GeSe [P3m1] / r²SCAN+rVV10 (remark: doubtful: it relaxed to a cell whose proportions differ from the given one's by over 8%) / frequency of the lowest Γ-point optical mode (negative values denote imaginary frequencies) 184.6 1/cm
ordered In0.25Ga0.25Al0.5P [No. 160] / PBEsol / V/N 21.5 Å³/atom
Cs2H4AsP [Imm2] / r2SCAN / average high-frequency dielectric constant 3.614 / mean long-wavelength refractive index 1.901
Ti4RhPd [P4/mmm], -3% biaxial strain in the (001) plane / HSE06 / calculated VBM–CBM gap 0.00 eV
Ag2ZnCl4 [No. 82] / PBEsol / V/N 24.9 Å³/atom
ordered In0.5Al0.5As0.75Sb0.25 [No. 160] / r2SCAN / formation energy -0.40 eV atom⁻¹
Sc2RhZn [No. 123] / MACE-MPA-0 (machine-learned potential) / incompressibility 85 GPa
ScNbO4 [C2/m], +1.6% biaxial strain in the (001) plane / r²SCAN+D3(BJ)-ATM / V/N 13.9 Å³/atom
Mg2HfO4 [No. 12], (100) plane strained biaxially by -0.75% / r2SCAN / calculated Eg (direct) 4.475 eV
NbCu2 [No. 139] / HSE06 / frequency of the lowest Γ-point optical mode (negative values denote imaginary frequencies) 152.7 1/cm
ordered In0.25Ga0.75P0.5Sb0.5 [No. 6], -4.5% [100] uniaxial strain / r²SCAN+SOC / electronic DOS in a window of about ±0.2 eV centered on the Fermi energy 0.040 states/eV per atom / elastic strain energy 21.34 meV/atom / uniaxial stress (tension positive) -6.028 GPa
SrWS4 [No. 88], constrained to the CaWS4 lattice / PBE0+SOC / calculated Eg (direct) 2.676 eV
O1-nickel dioxide, -1.6% [1-100] uniaxial strain / HSE06+D3 (remark: doubtful: two programs disagree under rVV10) / unit-cell parameter c 4.618 angstrom
Ba2LaRuO6 [No. 2], +1% biaxial (100) strain at constant perpendicular cell length / TPSSh (remark: not the ground state) / calculated VBM–CBM gap 1.49 eV
KLiCdSe2 [No. 156], constrained to the KLiCdS2 lattice / HSEsol / calculated Eg (direct) 2.272 eV
KInCl3 [No. 146] / evGW0@r²SCAN / calculated Eg (direct) 4.938 eV
LuInSe2 [No. 38] / HSE06 / formation energy -1.22 eV atom⁻¹
NaLuTe2 [P-3m1] / PBEsol / incompressibility 33 GPa
AuPdCuSn [I-4m2] / r2SCAN / electronic DOS in a window of about ±0.2 eV centered on the Fermi energy 0.347 states/eV per atom / ⟨vF⟩ 10.04 10⁵ m/s / Drude plasma energy ħω_p averaged over directions 7.653 eV / Drude ħω_p (ab-plane component) 7.303 eV / unscreened plasma frequency along c 8.310 eV / direction-averaged ρλ 8.710 10⁻¹⁶ Ω m²
Pb7HgTe8 [No. 47] / PET-OMAD-S (machine-learned potential) / shear modulus (VRH average) 16.14 GPa / Young's modulus E in the Hill approximation 42.92 GPa / Poisson's ratio (Hill) 0.330 / longitudinal sound velocity vl (polycrystalline) 2.736 km s⁻¹ / polycrystalline shear wave velocity 1.379 km s⁻¹ / Debye temperature (elastic) 144.0 K
FrCs2I3Cl6 [No. 12] / PET-MAD-S 1.6 (machine-learned potential) / V/N 35.7 Å³/atom
NbMnRu2 [No. 123] / MACE-MPA-0 (machine-learned potential) / incompressibility 240 GPa
chalcopyrite magnesium silicon phosphide [No. 122], -1% [110] uniaxial strain / BLYP / elastic strain energy 0.644 meV/atom / uniaxial stress (tension positive) -0.931 GPa
silicon carbide [No. 65], P = 8 GPa / HSE06+D3(BJ) / V/N 13.4 Å³/atom; vs experimental value: SiC (R3m) at ambient pressure: volume = 10.33 Å³/atom (diffraction)